First-principles data

| compound | symmetry | case | functional | remark | result | expt. |
|---|---|---|---|---|---|---|
| ZrAgGa | C2/m | - | GGA-PBEsol | - | electronic DOS in a window of about ±0.2 eV centered on the Fermi energy 0.621 states/eV per atom; GH 39.29 GPa; Hill-averaged Young's modulus 106.6 GPa; Drude plasma energy ħω_p averaged over directions 3.410 eV; ρ × λ (directional average) 16.66 10⁻¹⁶ Ω m²; Poisson's ratio (Voigt–Reuss–Hill average) 0.357 | - |
| MgLu2HfO6 | R-3, rhombohedral | - | WC | doubtful: it includes the strain energy of another functional's geometry | formation energy per atom -3.41 eV atom⁻¹ | - |
| 2Ha-tantalum(IV) selenide | - | [1-100], [0001] shear strain component = +3.38% | rVV10 | - | electronic DOS in a window of about ±0.2 eV centered on the Fermi energy 0.865 states/eV per atom; strain energy per atom 0.544 meV/atom; σ_shear 0.221 GPa | - |
| BiFeO3 | Pm | - | HSEsol | not the ground state | volume 13.2 Å3/atom | BiFeO3 (R3c): volume = 12.46 Å³/atom (298 K, diffraction) |
| W3Pd | Pm-3n, cubic | - | PET-OMat-S (machine-learned potential) | - | polycrystalline longitudinal sound velocity 4.362 km/s; polycrystalline transverse sound velocity 1.708 km/s; Debye temperature ΘD from the average sound velocity 229.1 K | - |
| AgTlSe2 | R-3m, rhombohedral | - | MACE-MPA-0 (machine-learned potential) | - | compression modulus 55 GPa | - |
| K2CdGeO4 | I-4, tetragonal | - | GGA-PBEsol | - | volume 16.5 Å3/atom | - |
| NaLiTiF6 | P312, trigonal | - | r²SCAN | doubtful: two programs disagree under PBEsol | directionally averaged hole effective mass (harmonic mean) 2.585 m_0 | - |
| tetragonal zirconium oxide | - | under uniaxial strain of -1% in the [001] direction | GLLB-SC | - | calculated band gap 7.08 eV | unstrained ZrO2 (tetragonal, P42/nmc): band gap = 5.8 eV |
| Sc4InC2S | P-6m2 | - | PET-MAD-S 1.6 (machine-learned potential) | - | lowest optical-branch frequency at the BZ center (negative for an imaginary mode) 62.58 cm-1 | - |
| Cd2YSnN | P4/mmm, tetragonal | - | PET-OMat-S (machine-learned potential) | - | GH 29.98 GPa; Hill-averaged Young's modulus 78.71 GPa; C11 91.88 GPa; C12 52.26 GPa; C13 47.71 GPa; C33 169.2 GPa | - |
| ordered In0.5Sc0.25Ga0.25N | R3m, rhombohedral | using the Y2ScGaN4 cell parameters | TPSS | - | calculated band gap 0.74 eV | - |
| RbSrCO3F | P-6m2 | +1% biaxial strain in the (10-10) plane | HSE06+BSE | - | binding energy Eb of the lowest-energy direct exciton 1.983 eV; n at 589 nm including e–h interaction 1.610 | - |
| cuprous phosphide | P63/mmc, hexagonal | - | DFT-LDA | - | electronic DOS in a window of about ±0.2 eV centered on the Fermi energy 0.078 states/eV per atom | - |
| NaLaHgBr6 | P312 | at 1 GPa | HSE | - | calculated lowest direct band-gap energy E_dir 3.412 eV | - |
| In7SnPb | P312, trigonal | - | PBEsol+SOC | doubtful: it includes the strain energy of another functional's geometry | E_mix (ref. In7Sn2 and In7Pb2, both P-31m) 1.849 meV/atom | - |
| platinum monosulfide | P42/m, tetragonal | - | HSE | - | volume 17.1 Å3/atom | PtS (P42/mmc): volume = 18.36 Å³/atom (diffraction) |
| BAl2N3 | Cc, monoclinic | (100)-plane biaxial strain: -2% | GGA-PBEsol | without LO-TO splitting | maximum zone-center phonon frequency (no LO-TO splitting) 893 cm-1 | - |
| LuBiV2O8 | I-4m2 | - | HSE12 | - | calculated band gap 4.30 eV | - |
| PoTe3Se8 | C2, monoclinic | - | r²SCAN+D3(BJ) | - | directionally averaged hole effective mass (harmonic mean) 0.252 m_0; ω_max(Γ) of the simulation cell 206.8 cm-1; E_mix (ref. TeSe2 and PoSe2, both C2) 4.142 meV/atom | - |
| MnPdPt2O6 | Cmmm | - | r²SCAN | not the ground state | formation energy per atom -0.96 eV atom⁻¹ | - |
| BaNi | P63/mmc, hexagonal | - | HSE | without LO-TO splitting | maximum zone-center phonon frequency (no LO-TO splitting) 212 cm-1 | - |
| Ba2Ag2SO3 | Fmmm, orthorhombic | - | MACE-MPA-0 (machine-learned potential) | - | volume 20.0 Å3/atom | - |
| Ba2RhNbO6 | Fm-3m | - | rSCAN | - | calculated band gap 1.28 eV | - |